Computed values

| formula | symmetry | case | experimental value | functional | remark | average volume per atom [Å3/atom] |
|---|---|---|---|---|---|---|
| TiMoSe4 | P-6m2 | - | - | GFN1-xTB (tight binding) | doubtful: it relaxed to a cell whose proportions differ from the given one's by over 8% | 20 |
| Li2AgBi | Fm-3m | - | Li2AgBi (F-43m): volume 19.10 Å³/atom (diffraction) | PBE | - | 19 |
| GeHfO6Si | P2 | - | - | r2SCAN | - | 18 |
| Al2AsCTl | P4mm | (001) biaxial strain, ε = +2% | - | revTPSS | - | 21 |
| AlO7Si2Y | C2 | - | - | SevenNet-l3i5 (machine-learned potential) | - | 11 |
| La3In4Ge | I4/mcm | -0.75% biaxial strain in the (110) plane | - | CHGNet 0.3.0 (machine-learned potential) | - | 29 |
| Co3Ga2La5 | I213 | - | - | PBE | - | 23 |
| Cs2PbGeI6 | Fm-3m | - | - | PBEsol | - | 44 |
| ordered Ga0.5Al0.5Sb | C2/m | (001) biaxial strain, ε = +2% | - | PET-OMAD-S (machine-learned potential) | - | 23 |
| ordered Ba0.5Sr0.5TiO3 | Pm | under 3 GPa pressure | - | rigid-ion Morse (force field) | doubtful | 12 |
| ordered Ge0.5Si0.5O2 | Cmmm | +0.8% uniaxial deformation along [100] | - | PET-OMAD-S (machine-learned potential) | - | 9 |
| ordered Cd0.75Zn0.25Se0.25Te0.75 | R3m | - | - | AM05 | - | 31 |
| selenium (Se) | P3121 | (0001) biaxial strain, ε = +2.4% | unstrained Se (P3221): volume 27.10 Å³/atom (diffraction) | revPBE+D3(BJ) | - | 24 |
| AgInSTe | I212121 | -0.75% uniaxial strain along [010] | - | PBEsol | - | 28 |
| CSi2O6 | C222 | at 12 GPa | - | SevenNet-0+D3(BJ) (machine-learned potential) | - | 11 |
| ilmenite-type MnNiO3 | R-3 | (0001) biaxial strain, ε = +1.6% | - | PET-OMat-S (machine-learned potential) | - | 10 |
| TaTi | Cmmm | - | - | CHGNet 0.3.0 (machine-learned potential) | - | 18 |
| CrF4Mn | Cmmm | - | - | PBEsol | - | 12 |
| Co7MgO8 | P3m1 | -0.75% uniaxial deformation along [0001] | - | rigid-ion Morse (force field) | not the ground state | 12 |
| HfNbO6Pb2 | P4/mmm | (100) biaxial strain, ε = +1.5% | - | PBEsol | - | 14 |
| silicon carbide (SiC) | P3m1 | - | SiC (R3m): volume 10.35 Å³/atom (diffraction) | PBE | - | 11 |
| TiNb3C2N2 | P3m1 | -0.5% biaxial strain in the (0001) plane | - | r2SCAN | - | 11 |
| Al4Ga3P7 | R3m | 14% unlike-species pairs, R3m ordering | - | GFN1-xTB (tight binding) | - | 22 |
| K2HF | P4/mmm | +1% biaxial strain in the (110) plane | - | PET-MAD-S 1.6 (machine-learned potential) | - | 20 |
| aluminium sulphide (Al2S3) | C2/m | - | - | PBE | - | 19 |
| Ga2LuO6Y | I-42m | under 2.5 GPa pressure | - | PBE | - | 11 |
| CoNiPt2 | Pmmm | - | - | SevenNet-l3i5 (machine-learned potential) | - | 13 |
| TaNbO5 | C2/m | -2.4% uniaxial strain along [010] | - | PBEsol | - | 14 |
| MoSi2Ti | Pmm2 | - | - | PBEsol | - | 14 |
| Bi2SbScTe6 | R3m | (0001) biaxial strain, ε = +2.4% | - | PET-MAD-S 1.6+D3(BJ) (machine-learned potential) | - | 34 |
| CdHg3S4 | P3m1 | - | - | PET-MAD-S 1.6 (machine-learned potential) | - | 26 |
| MoReS3Se | P-6m2 | (0001) biaxial strain, ε = +1% | - | PBE+D3(BJ) | - | 18 |